Calculated properties

## BiGaS3 in P21/m
r²SCAN results
remark: without LO-TO splitting
highest phonon wavenumber at q = 0 (without LO–TO splitting): 416 cm⁻¹

## alpha-PtTi, -2% biaxial strain in the (001) plane
EAM (force field) results
remark: without LO-TO splitting
highest phonon wavenumber at q = 0 (without LO–TO splitting): 278 cm⁻¹

## AgInTe2 in I-42d, at 1.5 GPa
HSE06 results
remark: without LO-TO splitting
highest phonon wavenumber at q = 0 (without LO–TO splitting): 174 cm⁻¹
lab value: AgInTe2 (I-42d) at ambient pressure: highest zone-centre phonon = 168 cm⁻¹ (far-infrared reflectivity)

## monoclinic monosilane (SiH<sub>4</sub>) in C2/c, #15, at 8 GPa
rVV10 results
remark: without LO-TO splitting
highest phonon wavenumber at q = 0 (without LO–TO splitting): 2277 cm⁻¹

## rhombohedral Ga<sub>2</sub>In<sub>5</sub>Sb<sub>3</sub>As<sub>4</sub> in R3m, #160, -3.6% uniaxial strain along [0001]
PBEsol results
remark: without LO-TO splitting
highest phonon wavenumber at q = 0 (without LO–TO splitting): 248 cm⁻¹

## TaCuAl in P4/nmm
PBEsol results
remark: without LO-TO splitting
highest phonon wavenumber at q = 0 (without LO–TO splitting): 287 cm⁻¹

## CaAl2Si2-type Cd<sub>2</sub>BaAs<sub>2</sub>
r²SCAN results
remark: without LO-TO splitting
highest phonon wavenumber at q = 0 (without LO–TO splitting): 163 cm⁻¹

## monoclinic ZnAuPd in Cm, #8, -2.25% biaxial strain in the (001) plane
PET-OMat-S (machine-learned potential) results
remark: without LO-TO splitting
highest phonon wavenumber at q = 0 (without LO–TO splitting): 190 cm⁻¹

## orthorhombic VHf<sub>3</sub>N<sub>4</sub> in Pmm2, #25
PET-OMAD-S (machine-learned potential) results
remark: without LO-TO splitting
highest phonon wavenumber at q = 0 (without LO–TO splitting): 678 cm⁻¹

## orthorhombic AgLaBaS<sub>3</sub> in Cmcm, #63, -1.5% uniaxial strain along [001]
PBEsol results
remark: without LO-TO splitting
highest phonon wavenumber at q = 0 (without LO–TO splitting): 280 cm⁻¹

## hexagonal Al<sub>3</sub>MnTiHf<sub>2</sub> in P6mm, #183, +2% uniaxial strain along [11-20]
PBEsol results
remark: without LO-TO splitting
highest phonon wavenumber at q = 0 (without LO–TO splitting): 489 cm⁻¹

## Sc2AgGa in P4/mmm
SG4 results
remark: without LO-TO splitting
highest phonon wavenumber at q = 0 (without LO–TO splitting): 243 cm⁻¹

## rhombohedral Co<sub>2</sub>AuLa in R3m, #160
SevenNet-0 (machine-learned potential) results
remark: without LO-TO splitting
highest phonon wavenumber at q = 0 (without LO–TO splitting): 158 cm⁻¹

## cubic Li<sub>6</sub>SbO<sub>5</sub>I in F-43m, #216
SevenNet-l3i5 (machine-learned potential) results
remark: without LO-TO splitting
highest phonon wavenumber at q = 0 (without LO–TO splitting): 717 cm⁻¹

## orthorhombic SnBePAs in I2<sub>1</sub>2<sub>1</sub>2<sub>1</sub>, #24
r²SCAN results
remark: without LO-TO splitting
highest phonon wavenumber at q = 0 (without LO–TO splitting): 541 cm⁻¹

## MgO in P42/mnm, -1% uniaxial strain along [110]
PBEsol results
remark: without LO-TO splitting
highest phonon wavenumber at q = 0 (without LO–TO splitting): 607 cm⁻¹
lab value: unstrained MgO (rocksalt, Fm-3m): highest zone-centre phonon = 396 cm⁻¹ (single crystal, 300 K, infrared spectroscopic ellipsometry)

## orthorhombic SnTlCsCl<sub>5</sub>Br in Imm2, #44
HSE06 results
remark: without LO-TO splitting
highest phonon wavenumber at q = 0 (without LO–TO splitting): 302 cm⁻¹

## tetragonal Al<sub>3</sub>Ag<sub>2</sub>Ta in P4mm, #99
SOGGA11 results
remark: without LO-TO splitting
highest phonon wavenumber at q = 0 (without LO–TO splitting): 270 cm⁻¹

## orthorhombic Mo<sub>6</sub>B<sub>3</sub>C in Amm2, #38, -1% biaxial strain in the (001) plane
r²SCAN results
remark: without LO-TO splitting
highest phonon wavenumber at q = 0 (without LO–TO splitting): 583 cm⁻¹

## InN in F-43m, +1.6% biaxial strain in the (001) plane, other dimensions held
AM05 results
remark: without LO-TO splitting
highest phonon wavenumber at q = 0 (without LO–TO splitting): 426 cm⁻¹
lab value: InN (F-43m): highest zone-centre phonon = 457 cm⁻¹ (film, Raman scattering)

## rhombohedral Ga<sub>4</sub>CdP<sub>4</sub>S in R3m, #160
PET-MAD-S 1.6 (machine-learned potential) results
remark: without LO-TO splitting
highest phonon wavenumber at q = 0 (without LO–TO splitting): 383 cm⁻¹

## orthorhombic AuRb<sub>4</sub>Cl<sub>3</sub> in Cmmm, #65, on the lattice of Rb4AuBr3
PBEsol results
remark: without LO-TO splitting
highest phonon wavenumber at q = 0 (without LO–TO splitting): 114 cm⁻¹

## rhombohedral AuNi<sub>4</sub> in R-3m, #166, at 8 GPa
r²SCAN results
remark: without LO-TO splitting
highest phonon wavenumber at q = 0 (without LO–TO splitting): 306 cm⁻¹

## tetragonal Pd<sub>6</sub>ZrSb in P4/mmm, #123
PBEsol results
remark: without LO-TO splitting
highest phonon wavenumber at q = 0 (without LO–TO splitting): 199 cm⁻¹

## trigonal MoTiGeC<sub>3</sub> in P3m1, #156, +0.8% biaxial strain in the (0001) plane
PET-MAD-S 1.6 (machine-learned potential) results
remark: without LO-TO splitting
highest phonon wavenumber at q = 0 (without LO–TO splitting): 715 cm⁻¹

## Fe2Co in Fd-3m
HSE06 results
remark: doubtful; without LO-TO splitting
highest phonon wavenumber at q = 0 (without LO–TO splitting): 453 cm⁻¹

## IrAgCuAl in F-43m, on the lattice of IrPdCuAl
PBEsol results
remark: without LO-TO splitting
highest phonon wavenumber at q = 0 (without LO–TO splitting): 310 cm⁻¹

## monoclinic Zn<sub>3</sub>MgHg<sub>2</sub>S<sub>6</sub> in Cm, #8, +6.75% shear strain between [001] and [010]
r²SCAN results
remark: without LO-TO splitting
highest phonon wavenumber at q = 0 (without LO–TO splitting): 362 cm⁻¹

## monoclinic Cd<sub>2</sub>KCsSPo<sub>2</sub> in Cm, #8, +3.6% biaxial strain in the (001) plane, other dimensions held
HSE06 results
remark: without LO-TO splitting
highest phonon wavenumber at q = 0 (without LO–TO splitting): 282 cm⁻¹

## Ti3Te4 in R-3m
rVV10 results
remark: without LO-TO splitting
highest phonon wavenumber at q = 0 (without LO–TO splitting): 221 cm⁻¹

## LiFeF6 in R-3
r²SCAN results
remark: without LO-TO splitting
highest phonon wavenumber at q = 0 (without LO–TO splitting): 680 cm⁻¹

## orthorhombic AlGa<sub>3</sub>P<sub>2</sub>Sb<sub>2</sub> in Cmm2, #35
rVV10+SOC results
remark: without LO-TO splitting
highest phonon wavenumber at q = 0 (without LO–TO splitting): 365 cm⁻¹